PBEsol predicts that Sb3InO4Se2 (space group Amm2, orthorhombic) has a V/N of 17 A^3/atom.
PET-OMat-S (machine-learned potential) gives Ni2SiO4 (space group Fd-3m) a V/N of 10 A^3/atom. In the lab, it shows a volume of 9.30 Å³/atom (296 K, diffraction).
PBE predicts that hcp Ir ((11-20) biaxial strain, ε = -3%) has a V/N of 14 A^3/atom. Experimentally, unstrained Ir (Fm-3m) has a volume of 14.15 Å³/atom (diffraction).
PBEsol gives GeV7C7Sn (space group P3m1, trigonal) a V/N of 12 A^3/atom.
MACE-MPA-0 (machine-learned potential) gives the hafnium niobium oxide Hf3NbO8 (space group P-4m2, tetragonal) a V/N of 11 A^3/atom.
LDA predicts that Pb2ZnSeTe2 (space group P3m1) (at 3 GPa) has a V/N of 26 A^3/atom.
r²SCAN+D3(BJ)-ATM gives the lithium niobium sulfide LiNbS3 (space group R3c, rhombohedral) ((0001) biaxial strain, ε = -4.5%) a V/N of 18 A^3/atom.
GFN1-xTB (tight binding) predicts that the tungsten selenide WSe3 (space group P-421m, tetragonal) (remark: doubtful: it relaxed to a cell whose proportions differ from the given one's by over 8%) has a V/N of 33 A^3/atom.
r2SCAN predicts that Pd (space group Fm-3m) (at 6 GPa) has a V/N of 15 A^3/atom. Experiment gives Pd (Fm-3m) at ambient pressure a volume of 14.71 Å³/atom (diffraction).
PBEsol predicts that TiCo2Al2 (space group I4mm) (+2% uniaxial strain along [100]) has a V/N of 13 A^3/atom.
PBE+D3(BJ) gives NaCl-type CdTe ((001) biaxial strain, ε = -4.5%) a V/N of 26 A^3/atom. Measurements on unstrained CdTe (F-43m) find a volume of 34.01 Å³/atom (diffraction).
MEAM (force field) gives MnCo (space group Pm-3m) (-1.5% biaxial strain in the (111) plane) a V/N of 11 A^3/atom.
PBE gives CoIrGeSi (space group P21, monoclinic) (-0.75% uniaxial strain parallel to [100]) a V/N of 13 A^3/atom.
PET-OMat-S (machine-learned potential) predicts that Na2GeWSe6 (space group R3) has a V/N of 27 A^3/atom.
rev-vdW-DF2 predicts that ordered NbS0.75Te1.25 (space group Pm, monoclinic) has a V/N of 24 A^3/atom.
PET-MAD-S 1.6 (machine-learned potential) gives ordered Hf0.25Zr0.75O2 (space group Cmmm, orthorhombic) (under 4 GPa) a V/N of 11 A^3/atom.